{"formula": "half-Heusler LiZnAs", "sg": "F-43m", "case": "+2% uniaxial strain along [110]", "xc": "hybrid DFT (HSE06)", "computed lowest direct bandgap [eV]": 1.493, "observed": "unstrained LiZnAs (F-43m): band gap 1.51 eV (300 K, optical absorption edge)"}